## tetragonal Ti2PbBaO6 (space group No. 107), +2% biaxial strain in the (110) plane
GGA-PBE results
remark: without LO-TO splitting
highest zone-center phonon frequency: 787 cm⁻¹

## orthorhombic Al2ScLaO6 (space group No. 44)
GGA-PBE results
mean electron effective mass: 1.72 electron masses

## β-tridymite SiO2 (space group P63/mmc)
GGA-PBEsol results
remark: doubtful
hole mass (harmonic mean over directions): 1.452 m_e

## orthorhombic SnCuInAg (space group No. 31), +3.6% shear strain between [100] and [010]
PBE+D3(BJ) results
theoretical band gap: 0.00 eV

## trigonal ordered Cd0.5Zn0.5S (space group No. 156)
PET-MAD-S 1.6 (machine-learned potential) results
remark: without LO-TO splitting
highest zone-center phonon frequency: 328 cm⁻¹

## SnHfSe10, sheet
GGA-PBE results
density of states within about 0.2 eV of the Fermi level: 0.153 states/eV per atom

## RuIrO4 (space group Cmmm), -2.4% biaxial strain in the (010) plane, other dimensions held
r²SCAN results
mean distance to the nearest neighbour: 1.920 Å
longest distance from Ir to its first shell of neighbours: 1.957 Å

## orthorhombic SnHfO4 (space group No. 65), +1.6% biaxial strain in the (010) plane, other dimensions held
GW (G₀W₀@PBE) results
theoretical band gap: 3.64 eV

## orthorhombic AlCsSeTe (space group No. 69), -1.5% uniaxial strain along [010]
optB88-vdW results
volume: 34.2 Å³ per atom

## Mn2Nb Laves phase
SevenNet-0 (machine-learned potential) results
volume: 13.2 Å³ per atom

## orthorhombic ordered Hf0.2Ti0.8N (space group No. 71), at 4 GPa
GGA-PBE results
lattice constant a: 3.038 Å
lattice constant b: 4.301 Å
lattice constant c: 15.20 Å
density: 7.357 g/cm³
mean distance to the nearest neighbour: 2.122 Å

## CsNaSnF6 (space group P3m1)
GGA-PBEsol results
remark: doubtful
hole mass (harmonic mean over directions): 5.649 m_e

## hexagonal BP (space group No. 187)
rVV10 results
bulk modulus: 68 GPa
experimental value: BP (F-43m): bulk modulus 175 GPa (polycrystal, 298 K)

## monoclinic Al3Sc2YN6 (space group No. 12)
PET-OMAD-S (machine-learned potential) results
volume: 10.4 Å³ per atom

## ScSnGeSbSe5 (space group P3m1), -1% biaxial strain in the (0001) plane
r2SCAN0 results
theoretical smallest direct gap: 1.621 eV

## rocksalt YSb (space group No. 225)
PW91 results
density of states within about 0.2 eV of the Fermi level: 0.141 states/eV per atom

## Al4AsN3 (space group P-43m)
r2SCAN0 results
remark: doubtful: the k-mesh, or the interpolation on it, may be too coarse
theoretical band gap: 0.56 eV

## hexagonal Pb3Zn (space group No. 194)
SevenNet-l3i5 (machine-learned potential) results
formation energy: 0.10 eV per atom

## Sn3Se4S2, sheet, -1% uniaxial strain in its plane, at right angles to a shortest lattice vector
r²SCAN results
mean electron effective mass: 0.34 electron masses

## LaAg (space group Pm-3m)
GGA-PBEsol results
remark: without LO-TO splitting
highest zone-center phonon frequency: 104 cm⁻¹

## hexagonal Cu3Pt (space group No. 187)
GGA-PBEsol results
density of states within about 0.2 eV of the Fermi level: 0.348 states/eV per atom
mean Fermi velocity: 8.350 10⁵ m/s

## monoclinic KO3Cl (space group No. 11), +1.5% shear strain between [100] and [010]
r2SCAN0 results
theoretical smallest direct gap: 8.243 eV
experimental value: unstrained KO3Cl (P21/m): band gap 8.0 eV (reflection and photoemission yield spectra)

## orthorhombic Ru2Eu3Ge3 (space group No. 63)
PBE+U results
volume: 22.8 Å³ per atom

## Heusler Ru2AlTi
MACE-MPA-0 (machine-learned potential) results
longitudinal speed of sound in a polycrystal: 6.474 km/s
transverse speed of sound in a polycrystal: 3.599 km/s
elastic Debye temperature: 492.2 K